According to rev-vdW-DF2, ordered SnSe₀.₅S₀.₅ (Pm) (1 + 1 superlattice) has a conduction-band effective mass of 0.19 m₀.
According to PBEsol, MnFePt2Ni4 (P-4m2) (1 + 1 superlattice) has an electronic DOS in a window of about ±0.4 eV centered on the Fermi energy of 1.304 states/eV per atom, a spin polarisation near the Fermi level of -3.19 % and a largest local spin magnetic moment μ_spin of 3.053 Bohr magnetons.
According to M08-SO, ordered Ba₀.₅Sr₀.₅CdBiH (P2₁/m) (2 + 2 superlattice) has a calculated bandgap energy of 2.42 eV.
According to LDA, MgZnC (P4/nmm) (1 + 1 superlattice) has a directional harmonic mean hole mass ⟨1/mh*⟩⁻¹ of 0.286 m₀ and a median photon energy hν for optical transitions of 4.547 eV.
At the MACE-MPA-0+D3(BJ) (machine-learned potential) level, SnCaSrBaO (Pmm2) (2 + 2 superlattice) shows a Hill-averaged shear modulus GH of 33.64 GPa, a VRH-averaged elastic modulus E of 82.07 GPa, a VRH Poisson's ratio of 0.220, an aggregate compressional wave velocity VP of 4.382 km s⁻¹, a S-wave velocity of the polycrystalline material of 2.626 km s⁻¹ and a θD from the mean sound velocity of 287.6 K.
At the PBEsol level, PtFe₂Nb (P4/mmm) shows an enthalpy of formation of -0.31 eV per atom.
According to LDA, PdAgAuSe (Amm2) (1 + 1 superlattice) has an electronic DOS in a window of about ±0.4 eV centered on the Fermi energy of 0.321 states/eV per atom.
At the PBEsol level, gamma AlTi shows an electronic DOS in a window of about ±0.4 eV centered on the Fermi energy of 0.902 states/eV per atom, a Hill-averaged shear modulus GH of 72.18 GPa, a VRH-averaged elastic modulus E of 180.5 GPa, an elastic constant C11 of 207.2 GPa, an elastic constant C12 of 63.69 GPa and an elastic constant C13 of 91.57 GPa. Measurements on AlTi (γ, P4/mmm) find a shear modulus of 75.7 GPa (298 K) and a Young's modulus of 170 GPa (approximate value).
At the HSE06+D3 level, a 2D slab of Te₂Se (two layers, turned 180°, Te over Te) (remark: doubtful) shows an EA of 5.29 eV.
According to LDA, rock-salt KBr (Fm-3m) has a mean atomic volume of 32.8 Å³ per atom. When it is measured, the volume is 35.94 Å³/atom (diffraction).
According to EAM (force field), Co₂NiFeZr₈ (P42₁2) (2 + 2 superlattice) (remark: doubtful: it relaxed to a cell whose proportions differ from the given one's by over 8%) has a Hill-averaged shear modulus GH of 37.50 GPa, a VRH-averaged elastic modulus E of 102.5 GPa, a VRH Poisson's ratio of 0.367, an aggregate compressional wave velocity VP of 4.911 km s⁻¹, a S-wave velocity of the polycrystalline material of 2.254 km s⁻¹ and a θD from the mean sound velocity of 288.3 K.
At the PBEsol level, Ru3Co2Ni (P3m1) shows a net magnetic moment μ of 0.62 μB per atom.
At the r²SCAN level, ordered Hf₀.₅Ti₀.₅Nb₂ (Amm2) (1 + 1 superlattice) shows an electronic DOS in a window of about ±0.4 eV centered on the Fermi energy of 1.375 states/eV per atom.
At the HSE06 level, MgCdAt4 (I-4) (3 + 3 superlattice) shows a calculated bandgap energy of 2.90 eV.
At the LDA level, Cu₃KRb₂AsP (R3m) shows a directional harmonic mean hole mass ⟨1/mh*⟩⁻¹ of 0.985 m₀.
According to r²SCAN, ordered ScCu₂Al₁.₅Ga₁.₅ (P6/mmm) (1 + 1 superlattice) has a mean atomic volume of 15.4 Å³ per atom.
According to MS0, Mg4ZnSiAl4 (Pmmm) (1 + 1 superlattice) has an enthalpy of formation of 0.06 eV per atom.
At the revPBE0 level, Sr₄CaCdN₂Bi₂ (P4/mmm) (1 + 1 superlattice) (remark: doubtful: the run may have ended in a false, metastable or unconverged electronic or spin state) shows a calculated bandgap energy of 0.21 eV.
At the r²SCAN level, CuZr (Cmmm) shows an electronic DOS in a window of about ±0.4 eV centered on the Fermi energy of 0.913 states/eV per atom.
According to r²SCAN, α-PbO2-type TiO₂ has a median photon energy hν for optical transitions of 5.554 eV.
According to PBEsol, VTaTiZrN₂ (Pma2) (2 + 2 superlattice) has a mean atomic volume of 12.5 Å³ per atom.
At the PBEsol+D3(BJ) level, CdGeN₂ (I-42d) (remark: doubtful: it includes the strain energy of another functional's geometry) shows an enthalpy of formation of -0.12 eV per atom.
According to PBEsol, NiPtCo₂Fe₂ (P6/mmm) (2 + 2 superlattice) has a mean atomic volume of 11.5 Å³ per atom.
According to RPA@r²SCAN, CVMo (P3m1) (1 + 1 superlattice) has an enthalpy of formation of -0.33 eV per atom.
At the r²SCAN level, LuSe₂ (P4/nmm) shows an enthalpy of formation of -1.64 eV per atom.
At the HSE06 level, Ni₂TeSe₆ (P-31m) shows an electronic DOS in a window of about ±0.4 eV centered on the Fermi energy of 0.419 states/eV per atom.
At the r²SCAN level, ZnBaO₂ (R-3m) shows a length of lattice vector a of 4.102 Å, a unit-cell edge length c of 18.32 Å, a crystal density of 4.379 g/cm^3, a mean nearest-neighbor separation of 1.990 Å and an average distance from Zn to its 2 nearest neighbors of 1.753 Å.
According to r²SCAN, trigonal BaSi₂ has an electronic DOS in a window of about ±0.4 eV centered on the Fermi energy of 0.295 states/eV per atom.
According to SevenNet-0 (machine-learned potential), NiTa₂ZrSi₄ (Pm) has a bulk modulus of 145 GPa.
At the GLLB-SC level, PNCl₂ (Cmc2₁) shows a conduction-band effective mass of 2.06 m₀.
At the r²SCAN level, a 2D slab of ZrSeHI (two layers, turned 180°, Se over I) (remark: doubtful) shows an IP of 3.04 eV.
At the optPBE-vdW level, Zn₂Au (Fm-3m) shows an electronic DOS in a window of about ±0.4 eV centered on the Fermi energy of 0.368 states/eV per atom.